| compound | space group | case | functional | remark | maximum zone-center phonon frequency (no LO-TO splitting) [cm^-1] | experiment |
|---|---|---|---|---|---|---|
| PbSe (lead selenide) | Cmcm, No. 63 | +1.2% uniaxial strain along [100] | DFT (LDA) | without LO-TO splitting | 146 | - |
| TiRuIrAl | P4mm | - | PET-MAD-S 1.6 (machine-learned potential) | without LO-TO splitting | 422 | - |
| B3 AlSb | - | +1.6% uniaxial strain along [110] | PBE+D3(BJ) | without LO-TO splitting | 317 | unstrained AlSb (F-43m): highest zone-centre phonon = 319 cm⁻¹ (infrared reststrahlen reflectivity) |
| MgLi3 | P63/mmc | - | PET-OMat-S (machine-learned potential) | without LO-TO splitting | 323 | - |